Calculated properties

At the GFN1-xTB (tight binding) level, In<sub>2</sub>Al<sub>5</sub>P<sub>3</sub>As<sub>4</sub> [R3m, no. 160] shows a V/N of 22.8 Å3/atom.

According to HSE, Ga<sub>3</sub>AlPAs<sub>3</sub> [Pmm2, no. 25] has a V/N of 22.2 Å3/atom.

At the GGA-PBEsol level, V<sub>2</sub>S<sub>3</sub> [R-3c, no. 167] shows a V/N of 15.0 Å3/atom.

At the r²SCAN level, Sc<sub>2</sub>CoAl [P4/mmm, no. 123] shows a V/N of 17.7 Å3/atom.

At the HSE level, LiPd<sub>2</sub> [Fd-3m, no. 227] shows a V/N of 16.6 Å3/atom.

At the SCAN+rVV10 level, Ru<sub>2</sub>Al<sub>3</sub> [I4/mmm, no. 139] shows a V/N of 13.3 Å3/atom.

According to r2SCAN+D3(BJ), alpha-MoB2 [P6/mmm] (-1.5% biaxial strain in the (11-20) plane) has a V/N of 8.4 Å3/atom. As measured, unstrained MoB2 (P6/mmm) has a volume of 8.36 Å³/atom (diffraction).

At the rev-vdW-DF2 level, α-NbO<sub>2</sub> [I4<sub>1</sub>/a, no. 88] shows a V/N of 11.9 Å3/atom. In experiments on it, the volume is 11.72 Å³/atom (diffraction).

At the HSE level, LiYbTe<sub>2</sub> [Fd-3m, no. 227] shows a V/N of 27.6 Å3/atom.

At the GGA-PBEsol level, ZrTi<sub>4</sub>Ir [C2/m, no. 12] (+2.25% equibiaxial strain in (001)) shows a V/N of 17.1 Å3/atom.

At the r²SCAN level, ordered Mg<sub>0.125</sub>Hg<sub>0.875</sub>Te [I-42m, no. 121] shows a V/N of 35.3 Å3/atom.

According to SevenNet-l3i5 (machine-learned potential), La2V2C3 [C2/m] has a V/N of 16.2 Å3/atom.